Formula & Space group & Case & Method & Result & measured \\
\hline
TaV$_{2}$Ni$_{6}$Hg$_{3}$ & Cmmm, #65 & same cell size and shape as TaV$_{2}$Ni$_{6}$Zn$_{3}$ & DFT (r2SCAN) & average nearest-neighbor distance ⟨d$_{NN}$⟩ 2.462 Å; mean bond length between the Hg site and its 12 nearest neighbours 2.623 Å & - \\
YNbIr$_{2}$Sb$_{2}$ & Pmn2$_{1}$, #31 & - & DFT-PBEsol & V/N 21.0 Å³/atom & - \\
Ti$_{3}$VS$_{3}$Se$_{5}$ & P3m1, #156 & - & PBEsol+DMFT & largest long-lived d-shell local moment in the paramagnetic state 0.634 μB; largest unscreened (instantaneous) d-shell local moment 1.865 μB; mass enhancement m*/m 1.575 & - \\
In$_{6}$WO$_{12}$ & R$\bar{3}$, #148 & uniaxial strain ∥ [0001]: +3.6% & DFT-PBEsol & CBM effective mass 0.23 mₑ & - \\
B20 chromium monosilicide & - & (110) plane strained biaxially by +1.5% & DFT-PBEsol & V/N 12.0 Å³/atom & unstrained CrSi (P213): volume 12.33 Å³/atom (diffraction) \\
Sc2Nb2Fe2SiGe3 & Cm & -0.75% biaxial strain in the (100) plane & DFT (r2SCAN) & maximum distance from Si to its first-shell neighbors 2.749 Å; ε$_{zz}$ (z normal to the (100) plane) 0.602 % & - \\
Co$_{2}$Pt$_{2}$Cu$_{3}$ & C2/m, #12 & (001) plane strained biaxially by +1.5% & HSE03 & theoretical VBM–CBM gap 0.00 eV & - \\
La4BiAs2Te & P2/m & - & HSE12 & density of states N(E) averaged over approximately E$_{F}$ ± 0.2 eV 0.260 states/eV per atom & - \\